DFT results

| compound | symmetry | functional | result | measured |
|---|---|---|---|---|
| Al₂MgSc | Cmcm, No. 63 | r²SCAN | unscreened Drude plasma frequency ħω_p 4.35 eV; unscreened plasma energy (minimum over polarisation directions) 4.16 eV; first (lowest) plasmon energy 14.22 eV; solar absorptance of an opaque sample 40 %; visible transmittance T_vis at a film thickness of 10 nm 18 %; spectral extent of optical hyperbolicity 0.00 eV | - |
| Y2GaS | Cmcm | r²SCAN | average net Bader charge per Y atom 1.63 e; average net Bader charge per Ga atom -1.58 e; average net Bader charge per S atom -1.68 e | - |
| AlMg₂Sn | P2₁/m, No. 11 | r²SCAN | resistivity × MFP, worst axis 36.1 ×10⁻¹⁶ Ω m² | - |
| LiCuGa2S4 | I-4 | r²SCAN | mean atomic volume 19 Å³/atom | - |
| Cl₃RbV | P6₃/mmc, No. 194 | HSE | theoretical minimum direct band gap 4.41 eV | - |
| CaMgZn | Pbcm, No. 57 | r²SCAN | V_zz(Ca) -1.20 ×10²¹ V/m²; electric field gradient asymmetry η at the calcium nucleus 0.92; Ca quadrupolar coupling magnitude 1.18 MHz; highest NQR transition frequency for Ca 0.231 MHz; V_zz(Mg) 0.94 ×10²¹ V/m²; electric field gradient asymmetry η at the magnesium nucleus 0.51 | - |
| Ca₃LaRh | C2/m, No. 12 | r²SCAN | real part of the relative permittivity at 633 nm -4.9; imaginary part of the dielectric function at 633 nm 8.5 | - |
| RbOH·H₂O | Cmc2₁, No. 36 | r2SCAN + spin-orbit coupling | r2SCAN gap with SOC 5.05 eV | - |
| Hf₃Ni₃Sb₄ | I4̄3d, No. 220 | r²SCAN | theoretical bandgap 0.7 eV | - |
| VPO₄ (vanadium(III) phosphate) | Pnma, No. 62 | r2SCAN+U | mean atomic volume 11 Å³/atom | VPO4 (Cmcm): volume 10.65 Å³/atom (diffraction) |
| olivine iron silicon sulfide | - | r²SCAN | average net Bader charge per Fe atom 1.15 e; average net Bader charge per Si atom 2.66 e; average net Bader charge per S atom -1.24 e | - |
| F₂Fe₂O₈PbV₂ | C2/m, No. 12 | r2SCAN+U | formation energy -2.1 eV per atom | - |
| NiGa2 | I4/mmm | r²SCAN | mean atomic volume 15 Å³/atom | - |
| CeEuP₂ | R3̄m, No. 166 | r2SCAN+rVV10 | imaginary part of the dielectric constant due to interband transitions at 0.5 eV 12; imaginary part of the dielectric constant due to interband transitions at 0.75 eV 9.6; imaginary part of the dielectric constant due to interband transitions at 1 eV 11; imaginary part of the dielectric constant due to interband transitions at 1.25 eV 10; imaginary part of the dielectric constant due to interband transitions at 1.5 eV 11; imaginary part of the dielectric constant due to interband transitions at 2 eV 15 | - |
| triclinic CaO₅Si₂ | - | r2SCAN shifted to the HSE06 gap | optical absorption edge at 1 μm⁻¹ (direct transitions only) 7.47 eV; theoretical offset of the absorption onset above the band gap 0.53 eV; optical absorption edge at 10 μm⁻¹ (direct transitions only) 8.40 eV; α_dir(589 nm) 0.00 per μm; η_max of an ideal 0.5 μm thick solar cell (direct transitions only) 0.0 % | - |
| La2CoAu | R-3m | r²SCAN | mean atomic volume 26 Å³/atom | - |
| Al₁₂AuY₄ | Im3̄m, No. 229 | r²SCAN | V_zz(Y) 5.79 ×10²¹ V/m²; electric field gradient asymmetry η at the yttrium nucleus 0.00; V_zz(Au) 0.00 ×10²¹ V/m² | - |
| As₃Ge₂Sn | C2/m, No. 12 | r2SCAN+rVV10 | average net Bader charge per Sn atom 0.62 e; average net Bader charge per Ge atom 0.26 e; average net Bader charge per As atom -0.38 e | - |
| orthorhombic indium tungstate | - | r²SCAN | hole effective mass along the b axis 7.5 m_0; c-axis hole mass m_h,c 9.2 m_0; m_h* along a 11 m_0 | - |
| CaIrTa | P4/nmm, No. 129 | r²SCAN | V_zz(Ca) -1.28 ×10²¹ V/m²; electric field gradient asymmetry η at the calcium nucleus 0.00; Ca quadrupolar coupling magnitude 1.26 MHz; highest NQR transition frequency for Ca 0.270 MHz; V_zz(Ta) 16.2 ×10²¹ V/m²; electric field gradient asymmetry η at the tantalum nucleus 0.00 | - |
| MnSnO3 | R-3c | r2SCAN+U | 3d orbital population per Mn atom (occupied states) 5.2; mean energy of the filled manganese 3d states measured from the valence band edge -2.26 eV; 5s orbital population per Sn atom (occupied states) 0.6; mean energy of the filled tin 5s states measured from the valence band edge -7.25 eV; 5p orbital population per Sn atom (occupied states) 0.9; mean energy of the filled tin 5p states measured from the valence band edge -4.73 eV | - |
| AuGe₂PtSc₂ | P3m1, No. 156 | r²SCAN | unscreened Drude plasma frequency ħω_p 3.77 eV; unscreened plasma energy (minimum over polarisation directions) 3.38 eV; first (lowest) plasmon energy 15.30 eV; solar absorptance of an opaque sample 52 %; visible transmittance T_vis at a film thickness of 10 nm 21 %; spectral extent of optical hyperbolicity 0.00 eV | - |
| CoIrV | P6₃/mmc, No. 194 | r²SCAN | imaginary part of the dielectric constant due to interband transitions at 0.5 eV 39; imaginary part of the dielectric constant due to interband transitions at 0.75 eV 33; imaginary part of the dielectric constant due to interband transitions at 1 eV 35; imaginary part of the dielectric constant due to interband transitions at 1.25 eV 45; imaginary part of the dielectric constant due to interband transitions at 1.5 eV 48; imaginary part of the dielectric constant due to interband transitions at 2 eV 45 | - |
| Ag3Zn2Al6 | R-3m | r²SCAN | Ag-4d N(E_F) per eV per Ag atom 0.065; Zn-3d N(E_F) per eV per Zn atom 0.012; Al-3p N(E_F) per eV per Al atom 0.27 | - |
| Cs2Ag2CdCl6 | R-3m | r2SCAN+rVV10 | nearest-neighbour Ag–Cl distance 2.45 Å; nearest-neighbour Cd–Cl distance 2.61 Å; nearest-neighbour Cs–Cl distance 3.52 Å | - |
| CuScSnTe₃ | Cmcm, No. 63 | r2SCAN+rVV10 | formation energy -0.7 eV per atom | - |
| K₄PaSe₈U₃ | R3̄m, No. 166 | r2SCAN+rVV10 | site-projected magnetic moment of Pa 1.30 μ_B; site-projected magnetic moment of U 2.65 μ_B | - |
| CrIrP₂Sr | I4̄m2, No. 119 | r²SCAN | magnetic moment per atom 0.0 μB per atom | - |
| AlCo₆Ga₅ | Cmmm, No. 65 | r²SCAN | stiffness coefficient c11 334 GPa; stiffness coefficient c12 64.1 GPa; stiffness coefficient c13 137 GPa; stiffness coefficient c22 335 GPa; stiffness coefficient c23 137 GPa; stiffness coefficient c33 315 GPa | - |
| SiBiP | Pc | r2SCAN+rVV10 | wavelength at the reflectance minimum 660 nm; dip reflectance 29 % | - |
| NbPt₂Zn | P4/mmm, No. 123 | r²SCAN | average net Bader charge per Nb atom 1.24 e; average net Bader charge per Pt atom -0.91 e; average net Bader charge per Zn atom 0.58 e | - |
| In₂Mg₅ | Ibam, No. 72 | r²SCAN | 5s orbital population per In atom (occupied states) 1.6; normalized first moment of the occupied In 5s projected density of states about E_F -5.91 eV; 5p orbital population per In atom (occupied states) 3.9; normalized first moment of the occupied In 5p projected density of states about E_F -2.37 eV | - |